[PBEsol] PdHfTe₄ [P-3m1]: V/N = 26.7 Å^3/atom
[BEEF-vdW] ordered Ge₀.₁₂₅Si₀.₈₇₅ [R3m]: V/N = 20.8 Å^3/atom
[PBEsol] BiIn₆SbTe₄ [C2/m]: V/N = 28.9 Å^3/atom
[MS-B86bl] Cu₅Au [P-62m]: V/N = 12.5 Å^3/atom
[HSE06+D3(BJ)] ordered HfS₁.₂₅Te₀.₇₅ [Pm]: V/N = 24.2 Å^3/atom
[r²SCAN+rVV10] YAlI4 [C2/m]: V/N = 40.0 Å^3/atom
[PBEsol] Zn₃N₂ (zinc nitride) [P-3m1]: V/N = 10.8 Å^3/atom
[rVV10] GaCl (gallium monochloride) [Cmcm]: V/N = 25.8 Å^3/atom
[PBEsol] Cu₂PtNiSr₄P₄ [Imm2]: V/N = 20.2 Å^3/atom
[r²SCAN+rVV10] AgCuCa₁₀ [I4/mmm], -1.2% (110) biaxial strain: V/N = 35.0 Å^3/atom
[r²SCAN0] Mg₃BN₃ (magnesium boron nitride) [P4/mmm]: V/N = 10.5 Å^3/atom; vs experiment: Mg3BN3 (P63/mmc): volume = 12.46 Å³/atom (diffraction)
[rVV10] 1T-tin diselenide, under uniaxial strain of +1.5% in the [11-20] direction: V/N = 27.1 Å^3/atom; vs experiment: unstrained SnSe2 (P-3m1): volume = 25.74 Å³/atom (diffraction)